La3IrBr3 (I4132): calculated and measured properties

### Volume
| source | value | notes |
|---|---|---|
| expt. | 32.22 Å³/atom | 293 K, diffraction |
| r2SCAN+rVV10 | 31.74 Å³/atom | calculated |